Calculated properties

PBEsol predicts that Mo2Ni [I4/mcm] (remark: without LO-TO splitting) has a highest zone-center phonon frequency of 344 cm⁻¹.

r²SCAN predicts that ZnTeO₄ [P2/c, #13] (remark: without LO-TO splitting) has a highest zone-center phonon frequency of 787 cm⁻¹.

r²SCAN gives Cs₂ZnCl₂Br₂ [I4/mmm, #139] (on the lattice of Cs2CdCl2Br2) (remark: without LO-TO splitting) a highest zone-center phonon frequency of 198 cm⁻¹.

PET-MAD-S 1.6+D3(BJ) (machine-learned potential) gives ordered Sn₀.₇₅Si₀.₂₅O₂ [P4̄m2, #115] (at 2.5 GPa) (remark: without LO-TO splitting) a highest zone-center phonon frequency of 865 cm⁻¹.

HSE03 gives the Mg-Ti-Ga compound MgTiGa₂ [P4/mmm, #123] (remark: without LO-TO splitting) a highest zone-center phonon frequency of 325 cm⁻¹.

MACE-MPA-0 (machine-learned potential) gives ordered Zn₀.₂Cd₀.₈S₀.₂Se₀.₈ [Imm2, #44] (+1.5% shear strain between [100] and [010]) (remark: without LO-TO splitting) a highest zone-center phonon frequency of 256 cm⁻¹.

SevenNet-l3i5 (machine-learned potential) gives ordered In₀.₂₅Ga₀.₇₅Sb₀.₂₅As₀.₇₅ [Amm2, #38] (at 2 GPa) (remark: without LO-TO splitting) a highest zone-center phonon frequency of 224 cm⁻¹.

PET-MAD-S 1.6 (machine-learned potential) gives YSi [Cmcm] (on the lattice of LuSi) (remark: without LO-TO splitting) a highest zone-center phonon frequency of 375 cm⁻¹.

optB88-vdW gives In2ZrF6 [P-3m1] (-2.4% biaxial strain in the (0001) plane) (remark: without LO-TO splitting) a highest zone-center phonon frequency of 560 cm⁻¹.

PET-OMat-S (machine-learned potential) gives the La-Ni-In compound La₄NiIn₃ [Pmm2, #25] (remark: without LO-TO splitting) a highest zone-center phonon frequency of 156 cm⁻¹.

HSE06 predicts that LiYCu4 [F-43m] (remark: without LO-TO splitting) has a highest zone-center phonon frequency of 315 cm⁻¹.

PBEsol gives gallium oxide [R3̄, #148] (at 3 GPa) (remark: without LO-TO splitting) a highest zone-center phonon frequency of 680 cm⁻¹. When Ga2O3 (beta (monoclinic), C2/m) at ambient pressure is measured, the highest zone-centre phonon is 766.2 cm⁻¹ (single crystal, Raman spectroscopy).

r²SCAN gives the Nb-Hf compound Nb₅Hf [C2/m, #12] (-1.5% uniaxial strain along [100], other dimensions held) (remark: without LO-TO splitting) a highest zone-center phonon frequency of 200 cm⁻¹.

HSE06 gives BaMgAsBr [P4/nmm] (remark: without LO-TO splitting) a highest zone-center phonon frequency of 270 cm⁻¹.

r2SCAN+D3(BJ) predicts that PtS₂Cl₆ [P1̄, #2] (at 6 GPa) (remark: without LO-TO splitting) has a highest zone-center phonon frequency of 502 cm⁻¹.

r2SCAN+D3(BJ) gives copper metasilicate [Pmma, #51] (-3% uniaxial strain along [010]) (remark: not the ground state; without LO-TO splitting) a highest zone-center phonon frequency of 1095 cm⁻¹.